[r2SCAN] (102)-oriented RuRh surface [Pmma]: electron work function = 5.02 eV
[RPBE] Cs3TiTe3 [C2/m], (11-1) surface (remark: relaxed again to a b axis 13% longer than its try's): RPBE ΔE_ads(*H) = -0.10 eV
[r2SCAN] (001)-oriented Ruddlesden-Popper dicalcium manganate surface [I4₁/acd]: surface energy σ = 0.88 J/m²
[r2SCAN] MnSn₂O₆ [P4₂/mnm]: bulk modulus B0 = 219 GPa
[r2SCAN] (112)-oriented HfCuGe₂ surface [P4/nmm] (remark: on (112), with the saddle 0.65 eV below the gas): activation barrier Ea for dissociative adsorption of H₂O(g) calculated with the r2SCAN functional = 0.00 eV
[r²SCAN+rVV10] Sr3Zn4Sn4 [Immm]: density = 5.80 g/cm³, energy above the lowest-energy combination of other phases = 20 meV/atom, crystal binding energy relative to isolated atoms = 2.92 eV atom⁻¹, density of states at the Fermi level = 0.27 per eV per atom
[r2SCAN] NiGeSb [P21/c]: shear modulus G = 55 GPa, Young's modulus E = 142 GPa
[r2SCAN] Pu₂Hg₃Bi₃ [Pmmm]: volume per atom = 27.3 Å3/atom
[r2SCAN] Bi5Al2O12 [C2/m]: enthalpy of formation = -1.67 eV atom⁻¹
[r2SCAN] (21-31)-oriented HfRh₆SiP₃ surface [P-6]: surface energy σ = 1.80 J/m²
[r2SCAN] (101)-oriented CuZn₂GaTe₄ surface [I-42m]: surface energy σ = 0.44 J/m²
[HSE06, as a correction to r²SCAN] (010)-oriented Ca₃Mn₂O₇ surface [Cmc2₁], atoms: as cut, against: InP: HSE06-calculated ionization energy (IE) = 7.60 eV, E_vac − EC (HSE06) = 4.92 eV
[r2SCAN] Pd7Ga3 [C2/m], (11-2) surface (remark: on (11−2), with the saddle 0.58 eV below the gas): activation barrier Ea for dissociative adsorption of H₂S(g) calculated with the r2SCAN functional = 0.00 eV
[r2SCAN] neodymium oxide (Nd₂O₃) [Ia-3]: density = 6.47 g/cm³, energy above the lowest-energy combination of other phases = -459 meV/atom; vs expt.: density 6.29 g/cm³ (C, phase obtained by shock compression)
[r²SCAN+rVV10] CsAlTe₂ [I4/mcm]: total magnetic moment per atom = 0.00 μ_B/atom
[PBEsol] (10-17)-oriented Hf₂Nb₂C₃ surface [R-3m]: surface energy σ = 2.19 J/m²
[r2SCAN] Ca₄Zr₃O₁₀ [Pbca]: volume per atom = 13.3 Å3/atom
[r²SCAN+rVV10] SmTaB₄ [P6/mmm]: shear modulus G = 218 GPa, Young's modulus E = 497 GPa
[r2SCAN] (001)-oriented NbWSi surface [Pnma]: electron work function = 4.51 eV
[r2SCAN] SrMo₆Te₆ [P-6]: density = 6.75 g/cm³, energy above the lowest-energy combination of other phases = -31 meV/atom, crystal binding energy relative to isolated atoms = 4.33 eV atom⁻¹
[HSE06] anatase titanium dioxide: enthalpy of formation = -3.21 eV atom⁻¹; vs expt.: formation enthalpy -939.7 kJ/mol (anatase, 298 K)
[HSE06] ScSbS₃ [P2₁/m]: calculated direct gap Eg^dir = 1.72 eV
[r²SCAN+rVV10] LuBi2O4Cl [P4/mmm], (001) surface: semilocal EA = 5.04 eV, IE (semilocal DFT) = 6.81 eV
[r2SCAN] CaPtAl [Pnma]: volume per atom = 19.9 Å3/atom; vs expt.: volume 19.82 Å³/atom (293 K, diffraction)
[r2SCAN] Mg₄PdGa [F-43m]: shear modulus G = 27 GPa, Young's modulus E = 70 GPa
[r²SCAN+U] ordered Ni₅Sn₀.₅Ge₀.₅O₁₀B₂ [P2₁/m]: maximum atomic magnetic moment μ_max = 1.70 Bohr magnetons, saturation magnetisation μ_0M_s = 0.00 T, energy of the lowest non-ferromagnetic order relative to the ferromagnetic state = -17 meV per magnetic atom
[r2SCAN] (001)-oriented Gd₄Ni₃C₅ surface [C2/m]: ΔE_ads of undissociated H₂ at the r²SCAN level = -0.24 eV
[rev-vdW-DF2] ZrGeTe₄ [Cmc2₁]: density = 6.31 g/cm³, energy above the lowest-energy combination of other phases = -5 meV/atom
[r²SCAN+rVV10] La2Zr3O9 [C2/m]: total magnetic moment per atom = 0.00 μ_B/atom
[r2SCAN] RuSiB [Pnma], no spin: volume per atom = 10.8 Å3/atom
[r²SCAN+rVV10] AgInSiSe₄ [I-4]: density = 5.29 g/cm³, energy above the lowest-energy combination of other phases = -3 meV/atom, crystal binding energy relative to isolated atoms = 3.57 eV atom⁻¹
[r2SCAN] (111)-oriented Ti₂Ta₃B₆ surface [Cmmm]: electron work function = 4.32 eV